Calculated properties

Na₆MgCl₈ Suzuki phase was studied in r2SCAN, where its volumetric mass density equals 2.13 g/cm3, its signed distance to the hull of all other phases (positive above) equals -5 meV/atom and its E_coh equals 3.35 eV/atom.
Within r2SCAN+rVV10, Si(CN₂)₂ (silicon dicarbodiimide) (Pn-3m) is found to have an atomic volume of 20.9 Å^3/atom.
CaPdN (P4/mmm) was studied in r2SCAN+rVV10, where its volumetric mass density equals 5.16 g/cm3, its signed distance to the hull of all other phases (positive above) equals 349 meV/atom, its E_coh equals 4.18 eV/atom and its DOS at the Fermi level equals 0.55 per eV per atom.
RbCN (Pmmn) was studied in DD-r2SCANH with spin-orbit coupling, where its theoretical VBM–CBM gap equals 9.97 eV.
BeAs (I-4m2) was studied in r2SCAN, where its theoretical VBM–CBM gap equals 0.39 eV.
scheelite-type CaZnF₄ was studied in r2SCAN, where its pressure coefficient of the highest zone-center phonon frequency equals 3.86 cm⁻¹ per GPa, its Gruneisen parameter of the highest-frequency Gamma-point phonon equals 0.62, its pressure slope dν/dP of the highest-wavenumber Raman band equals 3.86 cm⁻¹ per GPa, its minimum Grüneisen parameter of zone-center modes above 50 cm⁻¹ equals -3.31, its bulk modulus from hydrostatic compression equals 77 GPa and its ω_max(Γ) without LO-TO splitting equals 481 cm^-1. When it is measured, the highest zone-centre phonon is 474 cm⁻¹ (scheelite, single crystal, 300 K, Raman scattering).
kesterite copper zinc tin selenide (I-4) was studied in r2SCAN, where its Nv*K* for electrons (n = 10²⁰ cm⁻³, T = 600 K) equals 1.7, its Fermi surface complexity factor at 600 K for a hole concentration of 10²⁰ cm⁻³ equals 3.0 and its hole power factor ratio, most favourable axis to randomly oriented grains equals 1.01.
T2-MgAl₂C₂ (P-3m1) was studied in r2SCAN+rVV10, where its largest principal effective mass of holes equals 1.74 m0, its vertical energy spacing from the valence band edge to the next band below equals 0.46 eV, its closest approach in energy of the next band to the lowest conduction band in the vicinity of the CBM equals 2.04 eV, its minimum energy spacing between the highest and second-highest valence bands near the band edge equals 0.18 eV and its limited DOS effective mass of electrons equals 1.27 m0.